Computed values

BLYP gives orthorhombic BaI2 (Pnma) a unit cell dimension a of 9.131 Å, a b of 5.682 Å and a lattice constant c of 11.467 Å. Measurements on BaI2 (Pnma) find a = 8.922, b = 5.304, c = 10.695 Å (quoted from Brackett et al., on the paper's own axes).

LDA gives rhombohedral Ag5IO6 (R-3c) a unit cell dimension a of 5.740 Å and a lattice constant c of 32.272 Å. Experimentally, it has a = 5.937, c = 32.147 Å (diffraction).

vdW-DF3-opt2 predicts that cristobalite-type BPO4 (I-4) has a unit cell dimension a of 4.324 Å and a lattice constant c of 6.683 Å. As measured, it has a = 4.332, c = 6.64 Å (high-cristobalite type, X-ray diffraction).

revPBE+D3 gives Cu2MnIn (Fm-3m) a unit cell dimension a of 6.080 Å. Measurements on Cu2MnIn (Fm-3m) find a = 6.21 Å (L2_1 Heusler).

MS2 predicts that antifluorite Na2S (Fm-3m) has a unit cell dimension a of 6.481 Å. When it is measured, a = 6.526 Å (antifluorite).

r2SCAN gives tetragonal In (I4/mmm) a unit cell dimension a of 3.174 Å and a lattice constant c of 5.230 Å. Experimentally, it has a = 3.252, c = 4.946 Å (tetragonal, 299 K).

r²SCAN+D4 gives beta-Ge3N4 (P6_3/m) a unit cell dimension a of 8.024 Å and a lattice constant c of 3.074 Å. When it is measured, a = 8.028, c = 3.077 Å (β).

RPBE gives LaRu4Sb12 (Im-3) a unit cell dimension a of 9.455 Å. Experimentally, it has a = 9.27 Å (X-ray diffraction).

RPBE predicts that CoNb2O6 (Pbcn) has a unit cell dimension a of 14.362 Å, a b of 5.860 Å and a lattice constant c of 5.102 Å. Experiment gives CoNb2O6 (Pbcn) a = 14.148, b = 5.712, c = 5.045 Å (diffraction, on the paper's own axes).

revTPSS gives KCu3S2 (C2/m) a unit cell dimension a of 14.391 Å, a b of 3.823 Å, a lattice constant c of 8.239 Å and an interaxial angle β of 112.63 °. When KCu3S2 (C2/m) is measured, a = 14.773, b = 3.946, c = 8.182 Å (single crystal, X-ray diffraction, on the paper's own axes).

RPBE predicts that hexagonal AlNiY (P-62m) has a unit cell dimension a of 7.103 Å and a lattice constant c of 3.873 Å. In experiments on it, a = 7.045, c = 3.845 Å (hexagonal ZrNiAl type, 300 K, powder XRD).

PBE predicts that tetragonal Ba2S4Zr (I4/mmm) has a unit cell dimension a of 4.994 Å and a lattice constant c of 15.804 Å. In the lab, Ba2S4Zr (I4/mmm) shows a = 4.854, c = 15.911 Å (single crystal, 100 K, single-crystal X-ray diffraction).

PBEsol gives Cs2CrO4 (Pnma) a unit cell dimension a of 8.379 Å, a b of 6.216 Å and a lattice constant c of 11.132 Å. In the lab, it shows a = 8.363, b = 6.226, c = 11.135 Å (diffraction, on the paper's own axes).

B3LYP gives danburite (B2CaO8Si2) a unit cell dimension a of 8.140 Å, a b of 7.779 Å and a lattice constant c of 8.828 Å. In experiments on B2CaO8Si2 (Pnma), a = 8.038, b = 7.73, c = 8.752 Å (diffraction, on the paper's own axes).

PBEsol gives orthorhombic B2Bi2O7Zn (Pba2) a unit cell dimension a of 10.798 Å, a b of 10.954 Å and a lattice constant c of 4.896 Å. Measurements on B2Bi2O7Zn (Pba2) find a = 10.823, b = 11.016, c = 4.884 Å (293 K, diffraction, on the paper's own axes).

vdW-DF2 predicts that alpha-O6SrTa2 has a unit cell dimension a of 11.315 Å, a b of 7.783 Å and a lattice constant c of 5.743 Å. In experiments on it, a = 11.013, b = 7.632, c = 5.621 Å (diffraction, on the paper's own axes).